Computed values

crystal, space group, case, lab value, functional, remark, result
HfZrO4, I-4m2, +1.5% biaxial strain in the (001) plane, -, vdW-DF-C09, -, calculated min. direct gap 4.024 eV
monoclinic ordered Ga₀.₂₅Al₀.₇₅As₀.₅P₀.₂₅Sb₀.₂₅, "Pm, no. 6", -, -, TASK, -, calculated min. direct gap 1.067 eV
cubic F3 H1 Li4, "Pm3̄m, no. 221", shear strain of +2.25% between the [110] and [001] directions, -, DD-r²SCANH, -, calculated min. direct gap 11.49 eV
tetragonal Be1 Ge2 Mg1 P4, "I4̄, no. 82", -1% (110) biaxial strain, -, GGA-PBEsol, -, calculated min. direct gap 1.051 eV
tetragonal ordered Mg₀.₂₅Zn₀.₇₅O, "P4̄m2, no. 115", lattice fixed to that of CdZn₃O₄, "Mg0.25Zn0.75O (alloy, wurtzite, P63mc): band gap 3.8 eV (film, 300 K, optical absorption)", GGA-PBEsol, -, calculated min. direct gap 0.957 eV
cubic Al1 F6 Y1, "Fm3̄m, no. 225", -3% (001) biaxial strain, -, HSE, -, calculated min. direct gap 9.690 eV; strain energy per atom 26.12 meV atom⁻¹; average in-plane stress (tensile positive) -9.571 GPa
trigonal ordered Sc₀.₅Al₀.₅N, "P3m1, no. 156", at 5 GPa, -, PBE0, -, calculated min. direct gap 5.248 eV
orthorhombic O3 Sr1, "Aea2, no. 41", at 5 GPa, -, DD-PBE0, -, calculated min. direct gap 6.445 eV
tetragonal Ag2 Hg1 I4, "P4̄2m, no. 111", -, "Ag2 Hg1 I4 (I-4): band gap 2.45 eV (nanostructure, diffuse reflectance)", HSE, -, calculated min. direct gap 2.071 eV
cubic Ir1 Nb1 Si1, "F4̄3m, no. 216", lattice fixed to that of NbCoSi, -, GGA-PBEsol, doubtful: the gap is so narrow that the bands may be crossed or inverted, calculated min. direct gap 0.568 eV
tetragonal Cu1 Ga1 Se4 Sn1, "I4̄, no. 82", lattice fixed to that of CuAlSnSe₄, -, HSE, -, calculated min. direct gap 1.585 eV
SnZn3Se2Te2, R3m, -, -, vdW-DF-cx, -, calculated min. direct gap 0.592 eV
tetragonal Au1 Cs1 S2, "P4/mbm, no. 127", lattice fixed to that of RbAuS₂, -, HSEsol, -, calculated min. direct gap 2.395 eV
tetragonal ordered KSrAs₀.₅P₀.₅, "P4̄m2, no. 115", lattice fixed to that of K₂Ba₂AsP, -, WC, -, calculated min. direct gap 0.825 eV
α-AgGaO2, R-3m, +6.75% shear strain between [1-100] and [11-20], "unstrained AgGaO2 (β, cristobalite structure, Pna21): band gap 2.18 eV", rMS-RPBEl, -, calculated min. direct gap 1.790 eV
rhombohedral ordered Cd₀.₈Zn₀.₂Se₀.₂Te₀.₈, "R3m, no. 160", -, -, HSE, -, calculated min. direct gap 1.258 eV
trigonal ordered W₀.₇₅Mo₀.₂₅S₀.₇₅Se₁.₂₅, "P3m1, no. 156", +2% (0001) biaxial strain, -, DFT-LDA, -, calculated min. direct gap 0.656 eV
monoclinic Bi1 Cl1 S2 Sr1, "C2/m, no. 12", -, -, evGW0@r²SCAN, -, calculated min. direct gap 3.413 eV
NaAlSe2, C2/c, -0.8% biaxial strain in the (001) plane, -, HSE, -, calculated min. direct gap 3.580 eV
Te1 Zn1, -, "+1.5% strain along [111], no Poisson relaxation", "unstrained Te1 Zn1 (sphalerite, F-43m): band gap 2.2 eV", CAM-B3LYP, -, calculated min. direct gap 4.612 eV
trigonal Hf2 Pt1 S1 Se5, "P3m1, no. 156", at 4 GPa, -, HSE, doubtful, calculated min. direct gap 1.488 eV
trigonal ordered GaAs₀.₅Sb₀.₅, "P3m1, no. 156", -, "GaAs0.5Sb0.5 (alloy, F-43m): band gap 0.81 eV", TASK, doubtful: the gap is so narrow that the bands may be crossed or inverted, calculated min. direct gap 0.050 eV
In6P5Sb, C222, on the lattice of In6P5As, "In6P5Sb (alloy, F-43m): band gap 1.03 eV (film, 10 K, fit to optical absorption spectrum)", HISS, -, calculated min. direct gap 1.450 eV
rhombohedral ordered Al₀.₅Sc₀.₂₅Ga₀.₂₅N, "R3m, no. 160", -, -, HSE, -, calculated min. direct gap 3.582 eV